Calculated properties

Hf2ZrIrN (Cmcm, No. 63), (110) face, 6.2 Å film by r²SCAN → mean NN distance 2.271 Å, slab thickness d between the centres of the outermost atoms 5.093 Å, minimum distance between any two atoms 2.098 Å
Ca3Mg2Ga4 (C2/m, No. 12), neutral H_i, 27-atom cell by PBEsol → DOS near EF (about ±0.4 eV) 0.447 states/eV per atom
C1b NiMnSb by PBEsol → a-axis lattice constant 5.819 Å [experimental value: a = 5.927 Å (diffraction)]
Pb2SeTe (C2/m, No. 12) by PBEsol → heat of formation -0.4 eV per atom